Calculated properties

Ag$_{2}$AuBi (space group F$\bar{4}$3m, cubic) by DFT (PBE) (remark: doubtful: the k-mesh, or the interpolation on it, may be too coarse) → electronic DOS in a window of about ±0.2 eV centered on the Fermi energy 0.495 states/eV per atom, average Fermi velocity 6.934 10⁵ m/s
Ta3CN2 (space group Amm2), +1.5% biaxial strain in the (010) plane, other dimensions held by DFT (PBE) → total energy per atom referenced to zero strain 11.18 meV/atom, average in-plane normal stress (+ tensile, − compressive) 9.882 GPa
ordered Sn$_{0.25}$Ge$_{0.75}$Te (space group Pm, monoclinic) by rev-vdW-DF2 → V/N 29.0 Å³ per atom
CuFeO$_{7}$V$_{2}$ (space group C2, monoclinic) by DFT (PBEsol) → enthalpy of formation -1.86 eV per atom
GeO$_{8}$Si$_{2}$Zr (space group C2/m, monoclinic), at p = 6 GPa by MS2 → conduction-band effective mass 0.99 m_0
Pb2SnTiO6 (space group P4/mmm), at 2 GPa by DFT (PBEsol) → volume change -1.102 %
CsCl-type MnNi by PET-OMat-S (machine-learned potential) → V/N 12.4 Å³ per atom [measured: volume = 13.23 Å³/atom (diffraction)]
bcc Cr by DFT (PBE) (remark: doubtful) → bulk modulus 262 GPa [measured: bulk modulus = 161.87 GPa (cubic, 298 K)]
2H β-GaSe, at p = 1.5 GPa by GW (G0W0@PBE) → calculated energy band gap 1.65 eV [measured: GaSe (P63/mmc) at ambient pressure: band gap = 1.98 eV (295 K, optical absorption)]
ordered Hf$_{0.25}$Zr$_{0.75}$O$_{2}$ (space group P$\bar{4}$2m, tetragonal), -1% equibiaxial strain in (001) by DFT (PBEsol) (remark: without LO-TO splitting) → highest phonon wavenumber at q = 0 (without LO–TO splitting) 723 1/cm
GeS, atomically thin sheet by rSCAN (remark: doubtful: it relaxed to a cell whose proportions differ from the given one's by over 8%) → calculated energy band gap 1.98 eV
La$_{3}$O$_{6}$Y (space group P3m1, trigonal), [1$\bar{1}$00] axis strained uniaxially by -1% by DFT (PBE) (remark: doubtful) → conduction-band effective mass 1.59 m_0
ordered W$_{0.25}$Mo$_{0.75}$SSe (space group P3m1, trigonal), -2.4% equibiaxial strain in (0001) by GFN1-xTB (tight binding) (remark: doubtful: it relaxed to a cell whose proportions differ from the given one's by over 8%) → V/N 17.8 Å³ per atom
ordered Sn$_{0.5}$Ge$_{0.5}$Se$_{0.875}$Te$_{0.125}$ (space group Pm, monoclinic), [100] axis strained uniaxially by +2% by rVV10 → V/N 27.9 Å³ per atom
CoFe$_{2}$Pt (space group Pmm2, orthorhombic), +1.6% equibiaxial strain in (001) by MACE-MPA-0 (machine-learned potential) → V/N 13.0 Å³ per atom
ordered In$_{1.5}$Al$_{1.5}$As$_{1.5}$Sb$_{0.5}$Bi (space group Cm, monoclinic), lattice fixed to that of Ga$_{3}$Al$_{3}$As$_{3}$Bi$_{2}$Sb by DFT (PBE) → average nearest-neighbour interatomic distance 2.573 Å, average nearest-neighbor distance at the 4-coordinate In site 2.710 Å
Co (space group Fm-3m) by DFT (PBE) → Debye temperature from elastic constants 499.4 K [measured: Debye temperature = 410 K (cubic)]
Mg2Cd2HgS5 (space group P3m1) by DFT (PBE) → enthalpy of formation -0.84 eV per atom
O$_{4}$SiZn$_{2}$ (space group I$\bar{4}$2d, tetragonal), +0.75% equibiaxial strain in (001) by mBJ (remark: doubtful) → hole conductivity effective mass (directional harmonic mean) 3.443 m_0
cubic perovskite KO$_{3}$Ta, [111] axis strained uniaxially by -3% by DFT (PBE) (remark: doubtful) → hole conductivity effective mass (directional harmonic mean) 1.545 m_0
ordered Al$_{3}$Si$_{0.5}$Ge$_{0.5}$ (space group P$\bar{6}$m2, hexagonal), [1$\bar{1}$00] axis strained uniaxially by -1.5% by DFT (PBE) → V/N 16.6 Å³ per atom
PbGe2Se3 (space group P-3m1), +0.8% biaxial strain in the (0001) plane by DFT (PBE) → V/N 25.3 Å³ per atom
InTe, atomically thin sheet, in-plane ε$_{xx}$ = ε$_{yy}$ = -1% by DFT-LDA → electron affinity 3.92 eV
Al$_{3}$NSb$_{2}$ (space group P3m1, trigonal), -3.6% equibiaxial strain in (0001) by r²SCAN+rVV10 (remark: doubtful) → DOS at the Fermi level 0.372 states/eV per atom
CrO$_{3}$V (space group R32, rhombohedral), +2% biaxial strain in (0001), no Poisson relaxation by PBE+U (remark: doubtful: the run may have ended in a false, metastable or unconverged electronic or spin state) → largest on-site spin moment 2.859 μ_B
HfSe$_{4}$Sn (space group P$\bar{3}$m1, trigonal), +1.6% biaxial strain in (0001), no Poisson relaxation by PBE+D3(BJ) → average nearest-neighbour interatomic distance 2.711 Å, shortest center-to-vertex distance in the Sn coordination polyhedron 2.729 Å, longest Sn bond length in the first coordination shell 2.729 Å
ordered WGe$_{0.5}$Si$_{1.5}$ (space group Cm, monoclinic) by DFT (PBEsol) → electronic DOS in a window of about ±0.2 eV centered on the Fermi energy 0.113 states/eV per atom
D023 Al$_{3}$Zr, +4.5% biaxial strain in (001), no Poisson relaxation by TPSS → electronic DOS in a window of about ±0.2 eV centered on the Fermi energy 0.317 states/eV per atom
ordered In$_{0.5}$Al$_{0.5}$N (space group Cm, monoclinic), -0.8% equibiaxial strain in (001) by DFT (PBEsol) → conduction-band effective mass 0.16 m_0
AlBN$_{2}$ (space group P$\bar{6}$m2, hexagonal) by PW91 → conduction-band effective mass 0.83 m_0
TlIn3Sb4 (space group P3m1) by SevenNet-0 (machine-learned potential) → V/N 37.2 Å³ per atom
AuLiTe (space group Fddd, orthorhombic) by DFT (PBE) → conduction-band effective mass 0.38 m_0